When LiIrIn₂ (space group Fm3̄m) is calculated with PBEsol, the density of states within about 0.2 eV of the Fermi level is 0.378 states/eV per atom and the mean Fermi velocity is 8.693 10⁵ m/s.
When Si3C5 (space group P-43m) is calculated with PET-OMat-S (machine-learned potential) (remark: without LO-TO splitting), the highest zone-center phonon frequency is 876 cm-1.
We ran PBEsol on HfLu (space group P6̄m2) and found that its density of states within about 0.2 eV of the Fermi level is 1.181 states/eV per atom and its mean Fermi velocity is 3.056 10⁵ m/s.
We ran LDA on Au₂CuSn₃ (space group R3̄c) (remark: doubtful: it includes the strain energy of another functional's geometry) and found that its formation energy is -0.2 eV/atom.
When EuCdO2 (space group P6322) is calculated with PBE+U, the net magnetic moment is 1.7 μB/atom.
We ran PET-OMat-S+D3(BJ) (machine-learned potential) on Sc4InGaN6 (space group C2/m) and found that its lowest optical phonon at the zone centre (negative if imaginary) is 100.0 cm⁻¹.
When Ge₃Sn₃N₈ (space group R3̄m) is calculated with PBEsol, the transverse speed of sound in a polycrystal is 4.297 km/s and the elastic Debye temperature is 626.7 K.
We ran TPSS on Ag₃Cu₃In₂ (space group Pmm2) (+1% strain applied along the [100] axis) and found that its calculated band gap is 0.0 eV.
In the lab, TiAu (Pm-3m) shows a volume of 17.23 Å³/atom (diffraction). We ran r2SCAN on B2 TiAu (space group Pm-3m) and found that its volume is 17 Å³/atom.
When Ge₂Bi₂Te₅ (space group Cm) is calculated with PBEsol, the volume is 31 Å³/atom.
When InBAsSb (space group Pm) is calculated with LDA, the calculated band gap is 0.0 eV.
We ran PBEsol on Ba₂ZrRuO₆ (space group P4/mmm) (remark: not the ground state; doubtful) and found that its largest spin moment on one atom is 0.476 μB.
Experiment gives CoFe (Pm-3m) a volume of 11.66 Å³/atom (diffraction). When CoFe (space group I4₁/amd) is calculated with PBEsol, the volume is 11 Å³/atom.
We ran r2SCAN on KCrH₃ (space group Pm3̄m) (remark: doubtful) and found that its density of states within about 0.2 eV of the Fermi level is 0.111 states/eV per atom and its spin polarisation near the Fermi level is 100 %.
When A15 Nb3Si (space group Pm-3n) is calculated with PET-OMat-S (machine-learned potential), the shear modulus (Hill average) is 58.06 GPa, the Young's modulus (Hill average) is 156.7 GPa, the elastic constant C11 is 235.8 GPa, the elastic constant C12 is 141.8 GPa, the elastic constant C44 is 66.85 GPa and the Poisson's ratio (Hill average) is 0.349.
When PtPdSe2S2 (space group P21) (+3% uniaxial strain along [100], other dimensions held) is calculated with rev-vdW-DF2 (remark: doubtful: the gap is so narrow that the bands may be crossed or inverted), the calculated smallest direct gap is 0.743 eV.